DFT results

PET-OMat-S (machine-learned potential) run on LiAgB₂C₂ (P3̄m1) finished: elastic modulus C11 = 560.0 GPa, elastic modulus C12 = 101.9 GPa, elastic modulus C13 = 45.81 GPa, elastic modulus C33 = 177.6 GPa, elastic modulus C44 = -57.27 GPa
PBEsol run on γ-nickel (remark: doubtful) finished: elastic modulus C11 = 313.4 GPa, elastic modulus C12 = 184.7 GPa, Poisson's ratio from the Hill-averaged bulk and shear moduli = 0.299, aggregate compressional wave velocity VP = 6.264 km/s; vs expt.: C11 246.5 GPa (single crystal, 293 K, adiabatic), C12 150 GPa (10 MHz pulse-echo), Poisson's ratio 0.3 (fcc), longitudinal speed of sound 5777 m/s (fcc, polycrystal)
PBEsol run on CoPt (Pm3̄m), on the lattice of CoFe (remark: doubtful) finished: elastic modulus C11 = 302.2 GPa
MACE-MPA-0 (machine-learned potential) run on NbV (Pm3̄m) finished: elastic modulus C11 = 229.6 GPa, elastic modulus C12 = 110.6 GPa, elastic modulus C44 = -8.57 GPa
PET-OMat-S (machine-learned potential) run on Ta₃Sn (Pm3̄m) (remark: doubtful: the cell is unstable against strain in DFT) finished: elastic modulus C11 = 157.6 GPa, elastic modulus C12 = 178.4 GPa, elastic modulus C44 = 100.4 GPa
PBE run on PbZnSeTe (R3m) (remark: doubtful: the cell is unstable against strain in DFT) finished: elastic modulus C11 = 53.21 GPa, elastic modulus C12 = 20.39 GPa, elastic modulus C13 = 13.51 GPa, elastic modulus C33 = 29.84 GPa, elastic modulus C44 = -9.08 GPa
CHGNet 0.3.0 (machine-learned potential) run on Fe (Fm-3m) finished: elastic modulus C11 = 31.09 GPa, elastic modulus C12 = 52.62 GPa, elastic modulus C44 = 67.38 GPa
PET-OMAD-S (machine-learned potential) run on LiPd₂Pb (Fm3̄m) finished: elastic modulus C11 = 91.87 GPa, elastic modulus C12 = 106.7 GPa, elastic modulus C44 = 37.50 GPa
PET-OMat-S (machine-learned potential) run on yttrium scandate (YScO₃) (P3m1) (remark: doubtful: the cell is unstable against strain in DFT) finished: elastic modulus C11 = 241.1 GPa, elastic modulus C12 = 148.1 GPa, elastic modulus C13 = 90.72 GPa, elastic modulus C33 = 149.6 GPa, elastic modulus C44 = 68.75 GPa
SevenNet-l3i5 (machine-learned potential) run on Ru₅Cu₃ (Im3̄m) finished: elastic modulus C11 = 224.1 GPa, elastic modulus C12 = 237.3 GPa, elastic modulus C44 = 125.2 GPa
PET-OMAD-S+D3(BJ) (machine-learned potential) run on ScPS4 (I-4) (remark: doubtful: the cell is unstable against strain in DFT) finished: elastic modulus C11 = 68.48 GPa, elastic modulus C12 = 23.31 GPa, elastic modulus C13 = 19.80 GPa, elastic modulus C33 = 26.33 GPa, elastic modulus C44 = 19.04 GPa
PET-MAD-S 1.6 (machine-learned potential) run on sodium hexafluorotitanate (Na₂TiF₆) (P3̄m1) (remark: doubtful: the cell is unstable against strain in DFT) finished: elastic modulus C11 = 78.64 GPa, elastic modulus C12 = 24.41 GPa, elastic modulus C13 = 20.12 GPa, elastic modulus C33 = 60.74 GPa, elastic modulus C44 = -7.73 GPa
MACE-MPA-0 (machine-learned potential) run on BaFe₂ZrO₆ (P4/mmm) finished: elastic modulus C11 = 270.4 GPa, elastic modulus C12 = 117.5 GPa, elastic modulus C13 = 91.54 GPa, elastic modulus C33 = 278.3 GPa, elastic modulus C44 = -15.55 GPa
r²SCAN+D3(BJ) run on cadmium chloride (CdCl₂) (P4₂/nmc) (remark: doubtful: the cell is unstable against strain in DFT) finished: elastic modulus C11 = 48.78 GPa, elastic modulus C12 = 62.17 GPa, elastic modulus C13 = 25.55 GPa, elastic modulus C33 = 28.52 GPa, elastic modulus C44 = -1.31 GPa
EAM (force field) run on NiCu₆Al (R3̄m) finished: elastic modulus C11 = 205.6 GPa, elastic modulus C12 = 102.8 GPa, elastic modulus C13 = 76.76 GPa, elastic modulus C33 = 230.3 GPa, elastic modulus C44 = 24.69 GPa
CHGNet 0.3.0 (machine-learned potential) run on InGaAs₂ (P3m1), on the lattice of InGaSb2 finished: elastic modulus C11 = 32.42 GPa, elastic modulus C12 = 9.29 GPa, elastic modulus C13 = -6.98 GPa, elastic modulus C33 = -23.07 GPa, elastic modulus C44 = 5.82 GPa
MACE-MPA-0 (machine-learned potential) run on SnZnO₂ (R3m) finished: elastic modulus C11 = 104.9 GPa, elastic modulus C12 = 58.93 GPa, elastic modulus C13 = -3.79 GPa, elastic modulus C33 = 8.28 GPa, elastic modulus C44 = -6.09 GPa
SevenNet-0 (machine-learned potential) run on copper indium diselenide (CuInSe₂) (P6₃/mmc) finished: elastic modulus C11 = 39.08 GPa, elastic modulus C12 = 25.20 GPa, elastic modulus C13 = 33.69 GPa, elastic modulus C33 = 160.2 GPa, elastic modulus C44 = -3.43 GPa
PBE run on Pb₂HgSTe₂ (P3m1), on the lattice of Cd2HgSTe2 finished: elastic modulus C11 = 31.53 GPa, elastic modulus C12 = 36.64 GPa, elastic modulus C13 = 35.26 GPa, elastic modulus C33 = 58.30 GPa, elastic modulus C44 = -39.91 GPa
PET-OMat-S (machine-learned potential) run on B2 PdMn (Pm-3m) (remark: not the ground state) finished: elastic modulus C11 = 116.6 GPa, elastic modulus C12 = 122.0 GPa, elastic modulus C44 = 76.09 GPa
PET-OMat-S (machine-learned potential) run on K₃In₃Bi₂ (P6̄m2) finished: elastic modulus C11 = 18.36 GPa, elastic modulus C12 = 28.35 GPa, elastic modulus C13 = 10.93 GPa, elastic modulus C33 = 27.33 GPa, elastic modulus C44 = 3.85 GPa
PET-OMat-S (machine-learned potential) run on Mn (Im-3m) (remark: not the ground state) finished: elastic modulus C11 = 108.6 GPa, elastic modulus C12 = 114.0 GPa, elastic modulus C44 = 109.9 GPa
PBE run on InBN₂ (R3̄m) (remark: doubtful: the cell is unstable against strain in DFT) finished: elastic modulus C11 = -6191 GPa, elastic modulus C12 = 6718 GPa, elastic modulus C13 = 112.6 GPa, elastic modulus C33 = 455.9 GPa, elastic modulus C44 = -81.89 GPa
PET-MAD-S 1.6 (machine-learned potential) run on Ag₂FBr (P4/mmm) finished: elastic modulus C11 = 54.29 GPa, elastic modulus C12 = 48.84 GPa, elastic modulus C13 = 35.06 GPa, elastic modulus C33 = 111.8 GPa, elastic modulus C44 = -1.58 GPa